{"formula": "NbTlCs2Se4", "sg": "I-42m", "xc": "r2SCAN+rVV10", "heat of formation [eV/atom]": -1.13}
{"formula": "Ga3Ir5Nb5As2", "sg": "I-4m2", "xc": "r2SCAN", "volume per atom [Å³/atom]": 18.0}
{"formula": "Cu2TiZr", "sg": "P3m1", "xc": "PBE", "volume per atom [Å³/atom]": 15.8}
{"formula": "MgDy3C", "sg": "Pm-3m", "xc": "r2SCAN+rVV10", "remark": "4f moments left out", "maximum local magnetic moment [μB]": 0.23, "net magnetization [T]": 0.11, "unsigned degree of spin polarisation at E_F [%]": 38, "min(E_non-FM) − E_FM [meV per magnetic atom]": 72}
{"formula": "CrSrSiO4", "sg": "C2/c", "xc": "r2SCAN+U", "crystal density [g/cc]": 4.09, "energy above the convex hull of competing phases [meV/atom]": 71}
{"formula": "Li4NiRh3O8", "sg": "R-3m", "xc": "r2SCAN", "remark": "the magnetic order is undecided", "maximum local magnetic moment [μB]": 1.62, "net magnetization [T]": 0.00, "unsigned degree of spin polarisation at E_F [%]": 0.0, "min(E_non-FM) − E_FM [meV per magnetic atom]": -3}
{"formula": "GaZnBa", "sg": "P6/mmm", "xc": "r2SCAN", "net spin moment [μB per atom]": 0.00}
{"formula": "Ru6Gd2BC", "sg": "Fm-3m", "xc": "r2SCAN", "crystal density [g/cc]": 10.78, "atomization energy per atom [eV/atom]": 6.18, "DOS(E_F) [per eV per atom]": 0.68}
{"formula": "Cs3VO8C", "sg": "Cm", "xc": "r2SCAN+rVV10", "heat of formation [eV/atom]": -1.86}
{"formula": "VCl3", "sg": "R-3", "xc": "r2SCAN+rVV10", "volume per atom [Å³/atom]": 23.0, "experiment": "volume 22.62 Å³/atom (diffraction)"}
{"formula": "CuAgRbF5", "sg": "C2/c", "xc": "r2SCAN+rVV10", "current spin polarization along the optimal direction [%]": 98, "max. AM spin splitting [eV]": 0.32, "mean altermagnetic band splitting [eV]": 0.081, "altermagnetic (AM) stabilisation energy ΔE = min(E_non-AM) − min(E_AM) [meV per magnetic atom]": 0.0}
{"formula": "Fe2CaSrO4", "sg": "P4/mmm", "xc": "r2SCAN+U+rVV10", "heat of formation [eV/atom]": -2.33}